Simulation summary

DFT (r2SCAN) predicts that Li2RhIn2 [R-3m] has a magnetic moment of 0.00 μB per atom.
DFT (r2SCAN) gives GaNiZr [P-62m] a volume of 15.5 Å³ per atom.
DFT (PBE) gives Sr3Os2O9 [R-3m] a volume of 12.9 Å³ per atom.
DFT (r2SCAN) predicts that BeMnPt2 [I4/mmm] has a computed band gap of 0.00 eV.
r²SCAN+rVV10 gives CSc2Se [P63/mmc] a magnetic moment of 0.00 μB per atom.
DFT (r2SCAN) predicts that CaF6U [P21/m] (remark: the magnetic order is undecided) has a largest atomic moment of 1.68 μB, a magnetisation of 0.00 T and a lead of parallel spins over the best other order of 0.0 meV per magnetic atom.
DFT (r2SCAN) predicts that LiCr5Se8 [C2/m] has a formation energy of -0.85 eV per atom.
r²SCAN+rVV10 predicts that GeK2O6Te [R3] has a magnetic moment of 0.00 μB per atom.
DFT (r2SCAN) predicts that B2Si2U [C2/m] has a formation energy of -0.25 eV per atom.
DFT (r2SCAN) predicts that CsCu2Cl3 [Cmcm] has a density of 3.93 g/cm³ and a cohesive energy of 3.23 eV/atom.
r²SCAN+U+rVV10 fit to orders, Monte Carlo predicts that NiO3Th [Pm-3m] has a Néel temperature by the fit to orders of 676 K.
DFT (r2SCAN) predicts that Ca2CuO3 [Cmcm] has a computed band gap of 1.35 eV. When Ca2CuO3 (Immm) is measured, the band gap is 1.7 eV (electron spectroscopy).
DFT (PBE) predicts that YOsCl [P4/nmm] has a magnetic moment of 0.00 μB per atom.
DFT (r2SCAN) gives cubic MnZrF6 [Fm-3m] a magnetic moment of 0.00 μB per atom.
DFT (r2SCAN) predicts that AgCl4Cs3 [C2] has a density of 4.10 g/cm³, an energy above competing phases of 27 meV/atom and a cohesive energy of 3.10 eV/atom.
hybrid DFT (HSE06) predicts that Ag2Cl4Zn [P21/m] has a computed band gap of 3.08 eV.
DFT (r2SCAN) gives GaTeI [P3m1] a volume of 36.5 Å³ per atom.
DFT (r2SCAN) predicts that B4N5Na3 [P-6] has a computed band gap of 1.50 eV.
DFT (PBE) gives CsPt2 [Fd-3m] a formation energy of 0.12 eV per atom.
r²SCAN+rVV10 predicts that AgCl7Ta [P1] has a density of 3.94 g/cm³, an energy above competing phases of 23 meV/atom and a cohesive energy of 3.57 eV/atom.
optB86b-vdW predicts that tungsten(VI) dioxydibromide [Cc] has a volume of 22.5 Å³ per atom.
r²SCAN+rVV10 gives NaSb [P21/c] a magnetic moment of 0.00 μB per atom.
PBEsol, from the elastic constants predicts that Lu2O6RbTa [P21] has a longitudinal sound speed of a polycrystal of 5.19 km/s, a shear sound speed of a polycrystal of 2.89 km/s and a Debye temperature from the elastic constants of 405 K.
DFT (PBE) predicts that thallium monoiodide [Fm-3m] has a density of 6.08 g/cm³ and a cohesive energy of 2.34 eV/atom. In experiments on TlI (Cmcm), the cohesive energy is 2.1 eV per atom. In experiments on TlI (yellow, Cmcm), the density is 7.09 g/cm³.